PBEsol run on C4 Ru1 Sc3 in Immm, #71 finished: DOS near EF (about ±0.2 eV) = 0.353 states/eV per atom
PBEsol run on Bi1 Fe6 Ga1 in P-6m2, #187, spin polarisation off finished: DOS near EF (about ±0.2 eV) = 2.561 states/eV per atom, ΔE relative to the FM-initialized calculation = 327.3 meV per Fe atom
PBEsol run on Pb3 S1 Si1 in P3m1, #156, at p = 2 GPa finished: DOS near EF (about ±0.2 eV) = 0.532 states/eV per atom
PBEsol run on Hg1 In1 Pt1 in P3m1, #156 finished: DOS near EF (about ±0.2 eV) = 0.388 states/eV per atom
PBE run on δ-niobium nitride, in the ZrN lattice finished: DOS near EF (about ±0.2 eV) = 0.600 states/eV per atom, mean magnitude of the group velocity on the Fermi surface = 7.140 10⁵ m/s, isotropic shear modulus μ (Hill approximation) = 82.87 GPa, VRH Young's modulus = 214.7 GPa, second-order elastic constant C11 = 337.7 GPa, second-order elastic constant C12 = 93.77 GPa [experiment: unstrained NbN (Fm-3m): shear modulus = 165 GPa (Voigt average of elastic constants measured by neutron scattering), Young's modulus = 400 GPa (sound velocity), C11 = 608 GPa (295 K, neutron scattering), C12 = 134 GPa (295 K, neutron scattering)]
PBEsol run on Sb1 Te1 Th1 in P4/nmm, #129, +1.5% equibiaxial strain in (001), other strain components zero finished: DOS near EF (about ±0.2 eV) = 0.478 states/eV per atom, E_strain = 7.349 meV atom⁻¹, ⟨σ∥⟩ (tension positive) = 2.581 GPa
PW91 run on copper in Fm-3m, #225 finished: DOS near EF (about ±0.2 eV) = 0.306 states/eV per atom, mean magnitude of the group velocity on the Fermi surface = 10.83 10⁵ m/s
RPBE run on Cu2 Mg1 in Fd-3m, #227, at p = 20 GPa finished: DOS near EF (about ±0.2 eV) = 0.401 states/eV per atom
SCAN run on Mo1 S2 Se2 Ta1 in P3m1, #156, at p = 3 GPa finished: DOS near EF (about ±0.2 eV) = 0.424 states/eV per atom
PBE+D3(BJ) run on Ag2 Bi1 Cu1 in Pmm2, #25 finished: DOS near EF (about ±0.2 eV) = 0.381 states/eV per atom
PBE run on S5 Ta1 V1 in I4mm, #107, at p = 1.5 GPa finished: DOS near EF (about ±0.2 eV) = 0.575 states/eV per atom
LAK run on Al2 O6 Pb1 Sn1 in P-3m1, #164 finished: DOS near EF (about ±0.2 eV) = 0.070 states/eV per atom
RPBE run on rock-salt NbC in Fm-3m finished: DOS near EF (about ±0.2 eV) = 0.376 states/eV per atom, mean magnitude of the group velocity on the Fermi surface = 7.936 10⁵ m/s
SCAN run on Nb1 Ru2 Ti1 in Pmma, #51 finished: DOS near EF (about ±0.2 eV) = 0.584 states/eV per atom
LDA run on Al1 Co2 Ga1 in P4/mmm, #123, +2% [110] uniaxial strain finished: DOS near EF (about ±0.2 eV) = 0.535 states/eV per atom, mean magnitude of the group velocity on the Fermi surface = 2.546 10⁵ m/s
PBEsol run on Al1 Ga1 in R-3m, #166, under biaxial strain of -3% in the (0001) plane finished: DOS near EF (about ±0.2 eV) = 0.391 states/eV per atom
PBE run on NiSi2 in Fm-3m finished: DOS near EF (about ±0.2 eV) = 0.304 states/eV per atom, mean magnitude of the group velocity on the Fermi surface = 6.867 10⁵ m/s
PBE run on ScAg2Mg in Fm-3m, -3.6% biaxial strain in the (110) plane, other dimensions held finished: DOS near EF (about ±0.2 eV) = 0.669 states/eV per atom, mean magnitude of the group velocity on the Fermi surface = 5.032 10⁵ m/s, E_strain = 32.56 meV atom⁻¹, ⟨σ∥⟩ (tension positive) = -8.166 GPa
LDA+SOC run on B2 AlNi in Pm-3m finished: DOS near EF (about ±0.2 eV) = 0.411 states/eV per atom, mean magnitude of the group velocity on the Fermi surface = 7.403 10⁵ m/s
rev-vdW-DF2 run on 1T-PtSe2 in P-3m1, +1.5% shear strain between [1-100] and [0001] finished: DOS near EF (about ±0.2 eV) = 0.204 states/eV per atom, E_strain = 0.404 meV atom⁻¹, shear stress τ = 0.395 GPa
PBE run on Mo1 Ru6 W1 in P-6m2, #187, uniaxial ε_[1-100] = -2.25%, ε⊥ = 0 finished: DOS near EF (about ±0.2 eV) = 1.015 states/eV per atom, E_strain = 13.00 meV atom⁻¹, σ (uniaxial, tension positive) = -12.85 GPa
RPBE run on Mo1 S3 Se1 Ta1 in P3m1, #156, -1% [1-100] uniaxial strain finished: DOS near EF (about ±0.2 eV) = 0.420 states/eV per atom
PBE run on Ir1 Pd2 Ti1 in Fm-3m, #225 finished: DOS near EF (about ±0.2 eV) = 0.889 states/eV per atom, mean magnitude of the group velocity on the Fermi surface = 2.777 10⁵ m/s
PBEsol run on Hf1 Li1 Zr2 in Pmm2, #25 finished: DOS near EF (about ±0.2 eV) = 1.230 states/eV per atom, mean magnitude of the group velocity on the Fermi surface = 2.442 10⁵ m/s
revPBE run on CaCo2Ge2 in I4/mmm finished: DOS near EF (about ±0.2 eV) = 0.431 states/eV per atom
r2SCAN run on B2 CaHg (remark: doubtful) finished: DOS near EF (about ±0.2 eV) = 0.602 states/eV per atom, mean magnitude of the group velocity on the Fermi surface = 7.699 10⁵ m/s
AM05 run on Cu6 Nb1 Ti1 in Pmm2, #25 finished: DOS near EF (about ±0.2 eV) = 0.486 states/eV per atom
MS2 run on Ta3Nb5 in Pmmm finished: DOS near EF (about ±0.2 eV) = 1.441 states/eV per atom
PBEsol run on YNbCoAu in Amm2, +1.5% uniaxial strain along [001] finished: DOS near EF (about ±0.2 eV) = 0.512 states/eV per atom, mean magnitude of the group velocity on the Fermi surface = 3.480 10⁵ m/s, E_strain = 0.486 meV atom⁻¹, σ (uniaxial, tension positive) = 0.637 GPa
PBE+U run on Fe1 Mn1 O6 Y2 in Fm-3m, #225, in the La2MnFeO6 lattice finished: DOS near EF (about ±0.2 eV) = 0.327 states/eV per atom, near-EF spin polarization = -10.04 %, highest spin moment of any atom = 4.064 μ_B
r2SCAN run on Cu1 Pt1 in P-6m2, #187 (remark: doubtful) finished: DOS near EF (about ±0.2 eV) = 0.386 states/eV per atom
PBEsol run on Ni1 Si2 Ti1 in P4/mmm, #123 finished: DOS near EF (about ±0.2 eV) = 0.483 states/eV per atom